Simulation summary

## Pd3P2S8 (space group P-3m1), sheet, 1 layer
HSE06@PBE results
calculated bandgap energy: 3.0 eV
measured: Pd3P2S8 (P-3m1): optical gap 2.57 eV (nanostructure, 2 layers, UV-Vis absorption onset)

## B3 AlP
HSE03 results
calculated bandgap energy: 2.2 eV
measured: band gap 2.5 eV

## Pd₆GeSi₂ (space group P6̄2m, hexagonal), (101̄0)-oriented surface, 17.0-Å-thick slab
DFT-PBEsol results
calculated bandgap energy: 0.0 eV

## AlBNP (space group P3m1, trigonal), (112̄0)-oriented surface, 11.1-Å-thick slab
HSE06@PBE results
calculated bandgap energy: 2.3 eV

## CaCdF₄ (space group Pmmn, orthorhombic), (1 0 0)-oriented surface, 3.9-Å-thick slab
PBE0@PBE results
calculated bandgap energy: 7.0 eV

## CdHfO3 (space group C2/m)
DFT (r2SCAN) results
calculated bandgap energy: 2.9 eV

## ThAgPO (space group P4/nmm, tetragonal), (1 0 0)-oriented surface, 9.9-Å-thick slab
DFT-PBEsol results
calculated bandgap energy: 0.0 eV

## MnPdGe (space group P6̄2m, hexagonal), (101̄0)-oriented surface, 4.0-Å-thick slab
DFT-PBE results
calculated bandgap energy: 0.0 eV

## rock-salt NaF
GW (G0W0@PBEsol) results
calculated bandgap energy: 10.8 eV
measured: band gap 11.6 eV (NaCl structure)

## ordered MgSn₀.₅Si₀.₅N₂ (space group I4̄, tetragonal), (1 0 0)-oriented surface, 4.7-Å-thick slab
PBE+D3 results
calculated bandgap energy: 0.8 eV

## rhombohedral MoS₂, nanosheet, layer count 2
hybrid DFT (HSE06) results
remark: doubtful: the step to a band edge, which was taken from another method's bands, may not hold here
calculated bandgap energy: 1.8 eV

## InGa₅Se₆ (space group Cm, monoclinic), nanosheet, 1L
r²SCAN+D3(BJ) results
calculated bandgap energy: 2.4 eV

## Al4AsSb3 (space group Amm2)
LDA (VWN) results
calculated bandgap energy: 0.4 eV

## K2Y2SO3 (space group Pm)
DFT-PBE results
calculated bandgap energy: 2.8 eV

## TiVO4 (space group Cmmm)
vdW-DF results
calculated bandgap energy: 0.0 eV

## TiAl₂, thin film exposing the (001) face, thickness of about 12 Å, with substitution of the outermost Al by Si
DFT (LDA) results
calculated bandgap energy: 0.0 eV

## NbW₃S₄Te₄ (space group Pm, monoclinic)
PBE+D3(BJ) results
calculated bandgap energy: 0.0 eV

## Sn₃GeHfSiN₈ (space group Pm, monoclinic)
GLLB-SC results
calculated bandgap energy: 2.3 eV

## YInSc₃AlN₆ (space group Cm, monoclinic)
DFT-PBEsol results
calculated bandgap energy: 0.8 eV

## MoSiC2 (space group P63mc), (11-20) surface, 6.1 Å film
DFT (LDA) results
remark: doubtful: the gap is so narrow that the bands may be crossed or inverted
calculated bandgap energy: 0.0 eV

## Sr₂InPO₆ (space group Fm3̄m, cubic), (1 1 0)-oriented surface, 10.9-Å-thick slab
DFT-PBEsol results
calculated bandgap energy: 0.2 eV

## Ge₂BiSbTe₅ (space group Cm, monoclinic)
LAK results
calculated bandgap energy: 0.1 eV

## ordered Hg₀.₅Zn₀.₅S (space group P3m1, trigonal), (112̄0)-oriented surface, 7.9-Å-thick slab
HSE06@PBE results
calculated bandgap energy: 2.5 eV

## ordered Hf₀.₅Ti₀.₅SiO₄ (space group I4̄m2, tetragonal)
PBEsol+U results
calculated bandgap energy: 2.7 eV